First-principles data

When trigonal indium aluminum arsenide InAl5As6 (P3m1) is calculated with PBEsol, the density is 4.075 g/cm³, the mean distance to the nearest neighbour is 2.475 Å, the lattice constant a is 4.053 Å, the lattice constant c is 20.03 Å and the mean distance from the As site to its first shell of neighbours is 2.484 Å.

We ran PBEsol on rhombohedral intermetallic CoAgCu2 (R-3m) and found that its formation energy is 0.21 eV per atom.

When trigonal In4Ga2PSb5 (P3m1) is calculated with PET-OMAD-S (machine-learned potential), the lowest optical phonon at the zone centre (negative if imaginary) is 23.19 cm⁻¹.

We ran LDA on AlBNSb (P3m1) (on the lattice of AlBNAs) and found that its density of states within about 0.2 eV of the Fermi level is 0.273 states/eV per atom.

We ran PBEsol on tetragonal ordered Mg0.2Zn0.8O (I-4) (under biaxial strain of +1% in the (001) plane) and found that its strain normal to the (001) plane is -1.566 %.

When tetragonal ordered Si2.5Ge0.5C2 (I-4) is calculated with PET-OMAD-S+D3(BJ) (machine-learned potential), the elastic constant C44 is 145.9 GPa, the Poisson's ratio (Hill average) is 0.262, the Vickers hardness (empirical estimate) is 15.52 GPa, the longitudinal speed of sound in a polycrystal is 9.296 km/s, the transverse speed of sound in a polycrystal is 5.278 km/s and the elastic Debye temperature is 768.5 K.

We ran PBE on tetragonal intermetallic FePtPd3Ni3 (P-4m2) (sheared by +0.75% between the [001] and [100] axes) and found that its magnetic moment is 0.80 μB per atom.

We ran LDA on PbSb2O6-type SrSb2O6 (P-31m) (-1.2% biaxial strain in the (0001) plane) and found that its calculated smallest direct gap is 3.122 eV.

When LiNbO3-type MgTiO3 (R3c) is calculated with MACE-MPA-0 (machine-learned potential), the lowest optical phonon at the zone centre (negative if imaginary) is 227.4 cm⁻¹.

We ran WC on 312 MAX phase Ti3C2Sn and found that its density of states within about 0.4 eV of the Fermi level is 0.330 states/eV per atom.

When rhombohedral lead cadmium sulfide Pb3CdS4 (R-3m) is calculated with PET-MAD-S 1.6 (machine-learned potential), the lowest optical phonon at the zone centre (negative if imaginary) is 36.78 cm⁻¹.

We ran MACE-MPA-0+D3(BJ) (machine-learned potential) on trigonal magnesium zinc oxide MgZn2O3 (P3m1) and found that its formation energy is -2.00 eV per atom.

When NiAs-type TiSb (P63/mmc) (started as P63/mmc) is calculated with PBEsol, the formation energy is -0.51 eV per atom. Measurements on it find a formation enthalpy of -0.7286 eV/atom (combustion calorimetry).

When L12 PdCu3 (Pm-3m) is calculated with PBE, the formation energy is -0.10 eV per atom.

We ran PBE0@PBE on wurtz-stannite Li2CdSnS4 (under biaxial strain of +2.4% in the (001) plane) and found that its calculated smallest direct gap is 3.516 eV. Measurements on unstrained Li2CdSnS4 (orthorhombic, Pmn21) find a band gap of 3.26 eV.

When hexagonal molybdenum nitride MoN (P63/mmc) (under biaxial strain of -0.8% in the (0001) plane) is calculated with r2SCAN, the density of states within about 0.2 eV of the Fermi level is 0.359 states/eV per atom, the energy relative to the unstrained cell is 2.878 meV/atom and the mean in-plane stress, positive in tension is -5.937 GPa.

We ran PBEsol on Sc7AlN8 (C2/m) (+1.5% uniaxial strain along [010], other dimensions held) and found that its energy relative to the unstrained cell is 3.288 meV/atom and its uniaxial stress, positive in tension is 6.388 GPa.

We ran r2SCAN on orthorhombic lithium bismuth iodide LiBiI4 (Imma) (under biaxial strain of -0.5% in the (001) plane) and found that its volume is 39.0 Å³ per atom.

When hexagonal Gd3Ni7BC (P63/mmc) is calculated with PBE+U, the volume is 13.5 Å³ per atom.

When monoclinic SnSi5Ge6 (Cm) (under uniaxial strain of +1% in the [010] direction) is calculated with PBEsol, the longest distance from Si to its first shell of neighbours is 2.445 Å and the mean transverse strain is -0.211 %.

When fluorite SiO2 is calculated with rVV10, the formation energy is -1.65 eV per atom. In the lab, SiO2 (α quartz, P3121) shows a formation enthalpy of -911 kJ/mol (298.15 K).

When a sheet of tungsten niobium telluride WNbTe4 (ε_biax = +2% in plane) is calculated with r2SCAN, the mean distance to the nearest neighbour is 2.779 Å, the height between the outermost atoms is 4.201 Å, the shortest distance from Nb to its first shell of neighbours is 2.772 Å and the longest distance from Nb to its first shell of neighbours is 3.004 Å.

When Cs4MnNi3F12 (R-3m) is calculated with PBE+U, the magnetic moment is 0.05 μB per atom.

When tetragonal sodium germanide NaGe5 (P-421m) (uniaxial ε_[110] = +2%, ε_⊥ = 0) is calculated with PBEsol (remark: doubtful), the energy relative to the unstrained cell is 3.330 meV/atom.

We ran PBEsol on orthorhombic NaGeNO (Pca21) (sheared by +1.5% between the [001] and [010] axes) (remark: doubtful) and found that its hole mass (harmonic mean over directions) is 2.953 m_e.

We ran PET-MAD-S 1.6 (machine-learned potential) on hexagonal rubidium carbide RbC8 (P6/mmm) (under biaxial strain of +2% in the (0001) plane) and found that its energy relative to the unstrained cell is 17.25 meV/atom and its mean in-plane stress, positive in tension is 9.921 GPa.

When MnP-type CrP is calculated with PBEsol, the formation energy is -0.65 eV per atom. In the lab, it shows a formation enthalpy of -124.2 kJ/mol (298.15 K, chemical vapour transport equilibria).

When Sc2V2GeSi (P4mm) (+2% uniaxial strain along [100]) is calculated with r2SCAN, the magnetic moment is 0.19 μB per atom.

When hexagonal intermetallic Cu3Sn (P63/mmc) (at 3 GPa) is calculated with PBE, the enthalpy relative to the Pmmn structure is -1.910 meV/atom.

We ran PBE on Ba2NiCdC6 (Fm-3m) (remark: doubtful: it includes the strain energy of another functional's geometry) and found that its formation energy is 1.94 eV per atom.

We ran PBEsol on monoclinic Ga4As2N3Sb3 (Cm) (remark: doubtful) and found that its density of states within about 0.4 eV of the Fermi level is 0.253 states/eV per atom.

When rhombohedral AuAgO8Br2 (R3m) (at 3 GPa) is calculated with MACE-MPA-0+D3(BJ) (machine-learned potential), the volume is 17.5 Å³ per atom.